crystal; symmetry; case; experiment; method; remark; mean atomic volume [Å³ per atom]
cubic YAl; Pm-3m; -; -; r²SCAN+D3(BJ); -; 23.0
AuBr3; P-1; at 3 GPa; AuBr3 (P21/c) at ambient pressure: volume = 30.66 Å³/atom (diffraction); vdW-DF3-opt1; -; 25.8
monoclinic Sb₃PS₂Se₄; Cm; -; -; r²SCAN+D3(BJ); doubtful: it relaxed to a cell whose proportions differ from the given one's by over 8%; 26.9
monoclinic Ta₅Pt; C2/m; (100)-plane biaxial strain: +0.75%; -; hybrid DFT (HSE06); -; 17.6